Calculated properties

In experiments on ZrO2 (P21/c), the volume is 11.73 Å³/atom (298 K, diffraction). vdW-DF3-opt2 predicts that monoclinic ZrO2 [P21/c] has a V/N of 11.8 Å³ per atom.

HSE06 hybrid DFT gives orthorhombic ThSe2 (thorium(IV) selenide) [Pnma, No. 62] a calculated minimum direct energy gap of 1.13 eV.

HSE06 hybrid DFT predicts that tetragonal Ba6HgSn3Ta2O18 [I4/m, No. 87] has a calculated minimum direct energy gap of 2.38 eV and a calculated E_gap with SO coupling of 2.33 eV.

r2SCAN+rVV10 gives monoclinic SbOI (antimonyl iodide) [C2/m, No. 12] a formation energy per atom of -0.93 eV/atom.